Simulation summary

Formula; Symmetry; System; Functional; Remark; Result; expt.
B1 HfC; -; -; PBE; -; density of states within about 0.2 eV of the Fermi energy 0.141 states/eV per atom; -
CdCl2; P-4m2; two-dimensional structure, N = 5 layers; r2SCAN+rVV10; -; me* 0.39 m_e; -
InGaAs2; C2; (100)-oriented surface, thickness t = 21.1 Å; PBEsol; -; electron affinity 4.44 eV; -
SnGeSiN4; Pm; -; vdW-DF-cx; doubtful: it includes the strain energy of another functional's geometry; E_form -0.32 eV/atom; -
delta-GaSe; -; -; PBE+D3(BJ); -; "length of lattice vector a 3.773 Å; lattice parameter c 31.78 Å; ρ_calc 5.043 g/cm3; avg. NN distance rNN 2.460 Å; average interlayer distance d 7.945 Å"; "a = 3.755, c = 31.99 Å (4-layer polytype, crystal structure determination); GaSe (hexagonal, P63/mmc): density = 5.03 g/cm³"
WSeS; P-6m2; Bi_S (site 2 of 2), 1/12 substitution; r2SCAN; -; maximum site-projected spin moment 0.245 μ_B; -
SnSi5; P3m1; neutral Va_Si (site 2 of 5), simulation box of 24 atoms; PBEsol; -; "mean outward displacement of first-shell atoms from the defect site -0.363 Å; max. displacement of host atoms 0.881 Å"; -
Li2Sr; Fd-3m; La substituting for Sr, 1 in 16; PBEsol; -; substitution energy E_sub 0.57 eV; -